DFT results

- sodium magnesium arsenide (NaMgAs) (P4/nmm, #129), -0.75% uniaxial strain along [001]: GGA-PBE (remark: doubtful) average high-frequency dielectric constant 8.466
- Ga2PAs (P3m1, #156): GGA-PBE (remark: doubtful) average high-frequency dielectric constant 12.19, zero-frequency electronic refractive index (directional average) 3.491
- rock-salt LiBr: PBE+D3 average high-frequency dielectric constant 3.489, zero-frequency electronic refractive index (directional average) 1.868, birefringence (ne − no) 0.000; vs expt.: electronic permittivity = 3.2 (from n squared), refractive index = 1.783 (cubic, single crystal, at 589 nm, 298 K)
- NaCl-type CsI: PBE+D3(BJ) average high-frequency dielectric constant 2.845, zero-frequency electronic refractive index (directional average) 1.687, birefringence (ne − no) 0.000; vs expt.: CsI (CsCl type, Pm-3m): electronic permittivity = 3 (infrared reflectivity oscillator fit); CsI (Pm-3m): refractive index = 1.7 (at 2500 nm)
- In2O3 (P-3m1): PBE+D3(BJ) (remark: doubtful) average high-frequency dielectric constant 5.950, zero-frequency electronic refractive index (directional average) 2.439; vs expt.: In2O3 (Ia-3): electronic permittivity = 3.95; In2O3 (cubic, Ia-3): refractive index = 2.093 (at 589 nm)
- Ag2ClI (P4mm, #99): PBE+D3(BJ) average high-frequency dielectric constant 5.775, zero-frequency electronic refractive index (directional average) 2.403
- vacancy-ordered double perovskite Cs2PtBr6 (Fm-3m): GGA-PBEsol (remark: doubtful) average high-frequency dielectric constant 4.038, zero-frequency electronic refractive index (directional average) 2.009; vs expt.: refractive index = 1.972 (powder, at 589 nm, grain immersion in white light)
- SrHgPBr (Pmm2, #25), +2% uniaxial strain along [010], other dimensions held: PBE+D3(BJ) (remark: doubtful) average high-frequency dielectric constant 7.676, zero-frequency electronic refractive index (directional average) 2.771
- rutile GeO2, +2% biaxial strain in the (001) plane: GGA-PBEsol (remark: doubtful) average high-frequency dielectric constant 4.794, zero-frequency electronic refractive index (directional average) 2.189; vs expt.: unstrained GeO2 (P42/mnm): electronic permittivity = 4.1 (in the basal plane); unstrained GeO2 (crystalline, 6-coordinated Ge, P42/mnm): refractive index = 2.016 (at 589 nm, mean over crystal directions if anisotropic)
- tetragonal NaTaO3: GGA-PBE average high-frequency dielectric constant 5.281, zero-frequency electronic refractive index (directional average) 2.298, birefringence (ne − no) 0.004
- CaMg2Sb2 (P-3m1), +0.75% biaxial strain in the (0001) plane: GGA-PBEsol (remark: doubtful) average high-frequency dielectric constant 10.78, zero-frequency electronic refractive index (directional average) 3.283
- indium aluminum nitride (InAlN2) (R3m, #160), at 6 GPa: GGA-PBEsol (remark: doubtful) average high-frequency dielectric constant 6.394
- zinc-blende GaN (F-43m, #216): r²SCAN average high-frequency dielectric constant 5.504; vs expt.: electronic permittivity = 5.35 (zinc blende, single crystal, 300 K)
- scandium indium oxide (ScInO3) (Cm, #8): r²SCAN+D3(BJ) average high-frequency dielectric constant 4.285, zero-frequency electronic refractive index (directional average) 2.070
- WMoTe4 (Cm), at 4 GPa: PBE+D3(BJ) (remark: doubtful) average high-frequency dielectric constant 19.43, zero-frequency electronic refractive index (directional average) 4.408
- GaAl3As4 (Amm2), +3% uniaxial strain along [100], other dimensions held: GGA-PBEsol (remark: doubtful: the k-mesh, or the interpolation on it, may be too coarse) average high-frequency dielectric constant 10.88